{"compound": "TeI", "space_group": "C2/m, no. 12", "lab value": "volume 37.97 Å³/atom (diffraction)", "method": "r2SCAN+rVV10", "volume [A^3/atom]": 40}
{"compound": "intermetallic YRu", "space_group": "Pm-3m, no. 221", "method": "r2SCAN+rVV10", "volume [A^3/atom]": 19}
{"compound": "intermetallic LaMgCd2", "space_group": "Fm-3m, no. 225", "method": "DFT-r2SCAN", "volume [A^3/atom]": 26}
{"compound": "BaSrSnO4 (barium strontium tin oxide)", "space_group": "I4mm, no. 107", "method": "DFT-HSE06", "volume [A^3/atom]": 16}
{"compound": "GeAs2Te4", "space_group": "R-3m, no. 166", "method": "r2SCAN+D4", "volume [A^3/atom]": 28}
{"compound": "intermetallic LaZn2Al2", "space_group": "I4/mmm, no. 139", "lab value": "volume 20.29 Å³/atom (diffraction)", "method": "DFT-PBEsol", "volume [A^3/atom]": 19}
{"compound": "Sb2O2Te", "space_group": "Fmm2, no. 42", "method": "DFT-r2SCAN", "volume [A^3/atom]": 23}
{"compound": "TiTcC2", "space_group": "P63/mmc", "method": "DFT-r2SCAN", "volume [A^3/atom]": 10}
{"compound": "CsTi2Sb2H", "space_group": "P4/mmm, no. 123", "method": "r2SCAN+rVV10", "volume [A^3/atom]": 25}
{"compound": "Rb4Ta3SbO12", "space_group": "C2", "method": "DFT-r2SCAN", "volume [A^3/atom]": 17}
{"compound": "NbOBr2", "space_group": "P-1, no. 2", "method": "r2SCAN+D4", "volume [A^3/atom]": 23}
{"compound": "Li13Mg8Cu15Sb4 (lithium magnesium copper antimonide)", "space_group": "P-3m1, no. 164", "method": "DFT-r2SCAN", "volume [A^3/atom]": 16}
{"compound": "BaPd2S4 (barium palladium sulfide)", "space_group": "P21/m, no. 11", "method": "r2SCAN+rVV10", "volume [A^3/atom]": 22}
{"compound": "PtSc6Cl10", "space_group": "P-1", "method": "r2SCAN+rVV10", "volume [A^3/atom]": 24}
{"compound": "RbNbBr6 (rubidium niobium bromide)", "space_group": "F-43m, no. 216", "method": "r2SCAN+rVV10", "volume [A^3/atom]": 35}
{"compound": "Pd5GaAs", "space_group": "P4/mmm", "method": "DFT-r2SCAN", "volume [A^3/atom]": 15}